Simulation summary

## NbWTe4 (P-6m2), neutral Te vacancy (next to 3 Nb), 24-atom cell, from the pure elements
DFT-LDA results
remark: doubtful: it includes the strain energy of another functional's geometry
formation energy E_f: 2.21 eV

## Nb₄C₃ (niobium carbide) (R3̄m), substitutional nitrogen on the carbon site (site 2 of 2), 1/12 substitution
DFT (PBEsol) results
D(E) averaged from about 0.4 eV below to about 0.4 eV above EF: 0.335 states/eV per atom

## AlCd₃GaO₈Sn (Cm)
revTPSS results
remark: doubtful: it includes the strain energy of another functional's geometry
formation enthalpy: -1.64 eV/atom

## BiSScTe₂, substitutional zinc on the scandium site in a sheet, dopant: Zn, 25%
rVV10+U results
remark: doubtful: the moment doesn't fit the electron count, so bands are partly filled on this k-mesh
total spin magnetic moment of the cell: 0.548 μ_B
maximum local spin moment: 0.066 μ_B

## ordered Ge₀.₅Si₂.₅N₄ (I4̄), neutral nitrogen vacancy (next to 3 Si), 28 atoms per supercell
HSE06 hybrid DFT results
calculated width of the largest electronic gap close to EF: 1.545 eV
calculated ε(lowest unoccupied) − ε(highest occupied): 1.109 eV
total spin magnetic moment of the cell: 0.998 μ_B
maximum local spin moment: 0.216 μ_B

## ordered Sn₀.₂₅Si₀.₇₅C (P3m1), neutral silicon vacancy (site 2 of 3), (0001) biaxial strain ε = -1.5% (indexed on the ordered crystal's axes), 32 atoms per cell, elemental reference states
DFT (PBEsol) results
formation energy E_f: 7.38 eV

## ordered W₀.₅Mo₀.₅S₂, sheet
HSEsol results
electron affinity (EA): 4.02 eV

## intermetallic WPb₂ (P6₂22), (112̄0) facet, thickness t = 10.2 Å
DFT (PBE) results
E_surf: -0.41 J m⁻²

## ordered AlP₀.₂₅As₀.₇₅ (Cm), (010) facet, thickness t = 6.0 Å
PBE0@PBE results
valence band maximum below the vacuum level: 6.34 eV

## wurtzite BN, substitutional carbon on the nitrogen site, 1/18 substitution
DFT (PBE) results
calculated width of the largest electronic gap close to EF: 4.743 eV
calculated ε(lowest unoccupied) − ε(highest occupied): 0.000 eV
lab value: undoped BN (hexagonal, P63/mmc): band gap = 5.95 eV (single crystal, direct, estimated from experiment)

## MnFe2Co (Imm2)
MEAM (force field) results
Voigt–Reuss–Hill shear modulus: 69.89 GPa
VRH-averaged elastic modulus E: 185.6 GPa

## baddeleyite (O₂Zr), (001) facet, thickness t = 10.6 Å
WC results
remark: doubtful: it includes the strain energy of another functional's geometry
E_surf: 1.51 J m⁻²
lab value: O2Zr (monoclinic, P21/c): mean surface energy = 3.4 J/m² (surface enthalpy, anhydrous surface, averaged over facets, calorimetry on nanoparticles)

## TaVO₅ (tantalum vanadium oxide) (P2₁/m), sheet, 1-layer
DFT (PBE) results
remark: doubtful: it includes the strain energy of another functional's geometry
formation enthalpy: -2.55 eV/atom

## intermetallic AuCuSn₈ (C222), substitutional antimony on the tin site (site 2 of 2), dopant: Sb, 12.5%
DFT (PBEsol) results
D(E) averaged from about 0.4 eV below to about 0.4 eV above EF: 0.435 states/eV per atom

## Ta₄WC₅ (tantalum tungsten carbide) (C2/m)
r2SCAN meta-GGA results
atomic volume: 11.0 Å³/atom

## Mo2S3Se (Pm), sheet, 2 layers
rev-vdW-DF2 results
remark: doubtful
electron affinity (EA): 4.12 eV

## intermetallic AuCu₄Al₅ (Cm)
DFT (PBEsol) results
atomic volume: 14.4 Å³/atom

## ordered RuNiSn₀.₅Ge₀.₅Si (Pm)
DFT (PBEsol) results
remark: doubtful: it includes the strain energy of another functional's geometry
formation enthalpy: -0.38 eV/atom

## hexagonal MoSi₂, (0001) facet, thickness t = 6.6 Å
DFT-LDA results
work function: 4.42 eV
lab value: MoSi2 (I4/mmm): work function = 4.73 eV

## Al (Fm-3m)
DFT-LDA results
free-carrier plasma energy averaged over all directions: 12.55 eV
orientation-averaged ρλ product: 4.967 10⁻¹⁶ Ω m²
lab value: plasma energy = 12.5 eV (298 K, intraband Drude strength, optical), product of resistivity and mean free path = 7.6 10⁻¹⁶ Ω m² (single crystal, by Fuchs' model, residual resistivity against thickness)

## Al₄As₂NSb (Pmm2)
DFT (PBEsol) results
calculated band gap: 0.00 eV

## FeSi-type OsSi (P2₁3)
DFT (PBEsol) results
atomic volume: 13.3 Å³/atom
lab value: volume = 13.22 Å³/atom (diffraction)

## ferroelectric LiO₃Ta (R3c)
DFT (PBE) results
cell length a: 5.193 Å
lattice constant c: 13.93 Å
lab value: a = 5.152, c = 13.777 Å (ferroelectric R3c, 300 K, hexagonal setting, powder XRD)

## SnGeSb2Te5 (Cm), (010) surface, 9.1 Å film
DFT (PBEsol) results
work function: 4.50 eV